DFT results

Bi3SbS2Te4 in Cm, sheet, 1 layer | PBE0@PBE | calculated band gap E$_{g}$ 1.98 eV
InYB$_{2}$N$_{4}$ in Cm | GGA-PBEsol | calculated band gap E$_{g}$ 0.67 eV
Mg$_{6}$SeTe$_{5}$ in Cm | HSE06@PBE | calculated band gap E$_{g}$ 3.02 eV
titanium tetrabromide (TiBr$_{4}$) in C2/c | GW (G0W0 from PBE) | calculated band gap E$_{g}$ 3.60 eV
NbTi$_{2}$ZrN$_{4}$(11$\bar{2}$0) surface in R3m, slab thickness = 6.1 Å | GGA-PBE | calculated band gap E$_{g}$ 0.00 eV
hafnium titanate (HfTiO$_{4}$) in P2$_{1}$2$_{1}$2, (010) face, slab thickness = 5.1 Å | HSEsol | calculated band gap E$_{g}$ 4.59 eV [experiment: HfTiO4 (orthorhombic, Pbcn): optical gap = 3.42 eV (film, annealed, indirect allowed transition, XPS Hf:Ti 0.38:0.62, optical absorption)]
Ta4N5 in I4/m, (001) surface, 8.5 Å film | GGA-PBE | calculated band gap E$_{g}$ 0.00 eV
BiSbSeTe2 in C2/m, sheet, 1 layer | HSE06@PBE | calculated band gap E$_{g}$ 1.17 eV
rock-salt barium selenide(110) surface, slab thickness = 11.6 Å | GGA-PBEsol | calculated band gap E$_{g}$ 1.44 eV [experiment: bulk BaSe (NaCl type, Fm-3m): band gap = 3.42 eV (single crystal, 2 K, indirect, X conduction band to Γ valence band)]
Lu2Pd2In in P4/mbm | LDA (VWN) | calculated band gap E$_{g}$ 0.00 eV
ScY2AlO6 in P-6m2 | HSEsol | calculated band gap E$_{g}$ 4.81 eV
Sn$_{5}$S$_{3}$Se$_{7}$ in Cm | HSE06@PBE | calculated band gap E$_{g}$ 1.24 eV
AlGa$_{4}$P$_{4}$As in Imm2 | MS2 | calculated band gap E$_{g}$ 1.78 eV
AlGa$_{3}$InP$_{5}$(11$\bar{2}$0) surface in R3m, slab thickness = 5.9 Å | HSE | calculated band gap E$_{g}$ 1.19 eV
ScTaGa$_{2}$As$_{2}$ (110) surface in F222, t$_{film}$ = 6.6 Å | GGA-PBEsol | calculated band gap E$_{g}$ 0.00 eV
InGaY$_{2}$N$_{4}$ in R$\bar{3}$m | revPBE | calculated band gap E$_{g}$ 1.68 eV
Hf$_{3}$S$_{4}$Se$_{2}$ in Cm | PBE0@PBE | calculated band gap E$_{g}$ 2.10 eV
GeSiO4 in P21/c, (010) surface, 4.4 Å film | r2SCAN+D3(BJ)-ATM | calculated band gap E$_{g}$ 3.98 eV
TlScRb$_{2}$Cl$_{6}$ in Fm$\bar{3}$m | B3LYP | calculated band gap E$_{g}$ 4.76 eV
cuprite-type silver oxide | revTPSS | calculated band gap E$_{g}$ 0.00 eV [experiment: band gap = 1.2 eV]
epsilon-indium monoselenide, 2D slab, 2-layer stack | HSE06@PBE | calculated band gap E$_{g}$ 1.61 eV [experiment: InSe (P-6m2): optical gap = 1.9 eV (film, 2 layers, 300 K, photoluminescence)]
Ga$_{2}$TlLa$_{3}$Mg$_{3}$ in P$\bar{6}$ | GGA-PBEsol | calculated band gap E$_{g}$ 0.00 eV
lonsdaleite (carbon) in P6$_{3}$/mmc, (10$\bar{1}$1) face, 6.8 Å thick hydrogen-passivated film | GLLB-SC | calculated band gap E$_{g}$ 5.92 eV [experiment: bulk C (phase not stated): band gap = 5.2 eV]
ZnCd$_{2}$Cl$_{6}$ in C2/m, 2D slab, 1L | HSE06@PBE | calculated band gap E$_{g}$ 5.37 eV